First-principles data

Formula, Space group, Case, Method, Result, observed
CdBe2N2, P-3m1, on the lattice of MgBe2N2, WC, m_e* 0.47 m₀, -
zinc-blende AlN, -, -, GGA-PBEsol, atomic volume 10.5 Å³/atom, AlN (P63mc): volume 10.43 Å³/atom (diffraction)
Nb2S3Se, P3m1, "(0001) biaxial strain, ε_∥ = +2%, ε_⊥ = 0", LDA, density of states N(E) averaged over approximately E_F ± 0.2 eV 0.921 states/eV per atom, -
Li2Ni3Ga, R-3m, "(10-10) biaxial strain, ε_∥ = +2%, ε_⊥ = 0", PET-OMat-S (machine-learned potential), elastic strain energy 7.293 meV atom⁻¹; average in-plane stress (tensile positive) 4.289 GPa, -